We ran PBE on the (010) surface of Nb2SC (space group Imm2) (9.5 Å film) and found that its work function is 4.47 eV.
When the (010) surface of TaNbAsP (space group Pc) (14.5 Å film) is calculated with optB88-vdW, the work function is 4.42 eV.
In experiments on the (110) surface of Pt (Fm-3m), the work function is 5.4 eV ((110) face). We ran r2SCAN on the (110) face of face-centered cubic Pt (film 4.2 angstroms in thickness) and found that its work function is 5.34 eV.
When the (001) surface of PdSbTe (space group P213) (13.3 Å film) is calculated with LDA, the work function is 4.91 eV.
When the (111) face of Rb₂SbCl₆ (space group Fm-3m, cubic) (film 5.8 angstroms in thickness) is calculated with PBEsol, the work function is 5.24 eV.
We ran BLYP on an ultrathin sheet of Nb₂CS₂ and found that its work function is 5.35 eV.
When the (110) face of Li₂GaPTe (space group P4/mmm, tetragonal) (film 7.6 angstroms in thickness) is calculated with LDA, the work function is 4.71 eV.
Experiment gives Y (P63/mmc) a work function of 3.07 eV (thermal work function). We ran rVV10 on the (10-10) face of hcp Y (space group P6₃/mmc, hexagonal) (film 15.6 angstroms in thickness) and found that its work function is 3.50 eV.
In the lab, CaFe2As2 (122-type iron arsenide, I4/mmm) shows a work function of 2.7 eV ((001) face, photoemission spectroscopy). When the (100) face of collapsed tetragonal CaFe₂As₂ (space group I4/mmm, tetragonal) (film 5.9 angstroms in thickness) is calculated with optB88-vdW (remark: doubtful), the work function is 4.24 eV.
We ran PBEsol on a (10-10) film of TaNbN2 (about 10 Å thick, with C for the outermost N) and found that its work function is 4.63 eV.
We ran PBEsol on a (111) slab of IrSi₂ (around 10 angstroms thick, outermost silicon swapped out for aluminum) and found that its work function is 4.09 eV.
We ran LDA on the (11-20) surface of CaIn2 (space group P63/mmc) (7.3 Å film) and found that its work function is 3.68 eV.